## W2Fe3P (P63/mmc)
PBEsol results
volume: 11.7 Å³ per atom

## Cr6 Mo1 Nb1 (P4/mmm)
PET-OMat-S (machine-learned potential) results
volume: 13.0 Å³ per atom

## Zr2WCr2Mo (C2/m)
MACE-MPA-0 (machine-learned potential) results
volume: 16.9 Å³ per atom

## Mo8Cr (I4/mmm), +2% biaxial strain in the (001) plane
PET-OMAD-S (machine-learned potential) results
volume: 15.3 Å³ per atom

## Al2 Ni1 Pt1 (P4/mmm)
LDA results
volume: 12.7 Å³ per atom

## LiAlSnPbO6 (R3)
PBEsol results
volume: 11.2 Å³ per atom

## Ca2Ta2O7 (Fd-3m)
LAK results
volume: 13.1 Å³ per atom
experimental value: volume 12.67 Å³/atom (diffraction)

## Kr (Fm-3m)
rVV10 results
volume: 41.9 Å³ per atom

## Bi1 Sb1 Se1 Te2 (C2), at p = 2 GPa
r2SCAN+D3(BJ) results
volume: 30.1 Å³ per atom

## Y3Te2S2 (C2/m)
r2SCAN results
volume: 29.9 Å³ per atom

## Mn3 O6 W1 (R-3), -0.5% uniaxial deformation along [11-20]
PBEsol results
remark: not the ground state
volume: 11.6 Å³ per atom
experimental value: unstrained Mn3 O6 W1 (R-3): volume 11.96 Å³/atom (diffraction)

## Nb2 Pt1 Zr1 (Ama2)
PET-MAD-S 1.6 (machine-learned potential) results
volume: 18.2 Å³ per atom